Computed values

crystal	space group	theory	result	experiment
CaCrO4	I41/amd	DFT-HSE06	calculated smallest direct gap 3.70 eV	-
tetraarsenic trisulfide (As4S3)	#62	HSE06+D3	calculated smallest direct gap 2.52 eV; theoretical density 3.86 g/cc; ΔE vs. competing phases 39 meV atom⁻¹	density = 3.58 g/cm³ (dimorphite (II), natural mineral)
half-Heusler ScRhTe	-	DFT-HSE06	calculated smallest direct gap 1.07 eV	-
Sr2CuGaO3S	#129	DFT-HSE06	calculated smallest direct gap 2.06 eV	band gap = 2.43 eV (powder, diffuse reflectance)
calcium zirconate (CaZrO3)	#161	r2SCAN0	calculated smallest direct gap 7.36 eV; calculated E_g^SOC 7.22 eV; theoretical density 4.56 g/cc; ΔE vs. competing phases 14 meV atom⁻¹	CaZrO3 (perovskite type, Pnma): density = 4.621 g/cm³ (X-ray cell volume)
palladium phosphide sulfide (PdPS)	#60	DFT-HSE06	calculated smallest direct gap 1.97 eV; calculated E_g^SOC 1.81 eV	band gap = 1.4 eV (single crystal, 300 to 450 K, thermal gap, twice the activation energy, resistivity vs temperature), optical gap = 1.38 eV (single crystal, 298 K, optical transmission)
YBiTe3	#160	DFT-HSE06	calculated smallest direct gap 1.41 eV; calculated E_g^SOC 0.13 eV	-
AgCu2SbS4	#121	DFT-HSE06	calculated smallest direct gap 0.71 eV	-
K2TeS4	C2/m	DFT-HSE06	calculated smallest direct gap 2.45 eV	-
vacancy-ordered double perovskite cesium tellurium bromide	#225	DFT-HSE06	calculated smallest direct gap 2.81 eV	-
tricalcium magnesium disilicate (Ca3MgSi2O8)	#14	DFT-HSE06	calculated smallest direct gap 6.85 eV	-
Ba3PbF8	#139	DFT-HSE06	calculated smallest direct gap 7.17 eV; calculated E_g^SOC 6.29 eV	-
TlSe-type thallium indium diselenide	-	DFT-HSE06	calculated smallest direct gap 1.10 eV	smallest direct gap = 1.36 eV (TlSe type, single crystal, forbidden direct transition, extrapolated to zero pressure, optical absorption)
Al4SiO8	#12	DFT-HSE06	calculated smallest direct gap 6.68 eV	Al4SiO8 (mullite, Pbam): band gap = 7.7 eV (single crystal, 2:1-mullite)
mullite-type PbAlO(BO3)	-	r2SCANh	calculated smallest direct gap 4.21 eV; theoretical density 6.36 g/cc; ΔE vs. competing phases -28 meV atom⁻¹	-
Ga2GeO5	#58	DFT-HSE06	calculated smallest direct gap 4.48 eV	-